crystal & symmetry & system & functional & remark & calculated minimum direct band gap [eV] & measured \\
\hline
WMoO6 & P21 & -0.75% uniaxial strain along [010] & HSE06@PBE & - & 3.141 & - \\
ferroelectric orthorhombic HfO2 & - & +3% uniaxial strain along [100] & HSE06@PBE & - & 6.528 & unstrained HfO2 (phase not stated): smallest direct gap = 5.9 eV \\
hexagonal PbZnSe2 & P-6m2 & - & DFT (LDA) & doubtful: the gap is so narrow that the bands may be crossed or inverted & 0.272 & - \\
orthorhombic SrHgOTe & Cmcm & - & revPBE+D3(BJ) & - & 0.243 & - \\
triclinic Ca2MgH4As2O10 & P-1 & - & DFT (LDA) & - & 3.896 & - \\
Janus SnSSe & P3m1 & at 1 GPa & PBE+D3(BJ) & - & 1.145 & - \\
monoclinic SnGe5N8 & Pm & -2.4% biaxial strain in the (001) plane & HSEsol & - & 3.113 & - \\
hexagonal WS2 & P63/mmc & - & TASK & - & 2.076 & smallest direct gap = 1.97 eV (roughly, as the A exciton's energy, at an unstated temperature, by spectroscopic ellipsometry, on exfoliated multilayer flakes) \\
smithsonite (ZnCO3) & R-3c & at 5 GPa & DFT (r2SCAN) & - & 5.272 & - \\
Ba2LuNbO6 & Fm-3m & - & PW91 & - & 3.017 & - \\
monoclinic Sn3GeO8 & C2/m & +4.5% biaxial strain in the (010) plane & r2SCAN+rVV10 & - & 1.302 & - \\
monoclinic MgGeO3 & C2/m & +2% biaxial strain in the (001) plane & TASK & - & 4.479 & unstrained MgGeO3 (Pbca): optical gap = 5.68 eV (polycrystal, 295 K, diffuse reflectance) \\
orthorhombic Pb2GeSSe2 & Immm & on the lattice of Pb2SnSSe2 & AM05 & - & 0.343 & - \\
Cs2LiGaCl6 & Fm-3m & - & LDA (VWN) & - & 2.374 & - \\
tetragonal Sr2HfSnO6 & P4/mmm & at 6 GPa & HSE06@PBE & - & 5.266 & - \\
tetragonal BaSrCu4O4 & I-4m2 & - & DFT (LDA) & - & 1.650 & - \\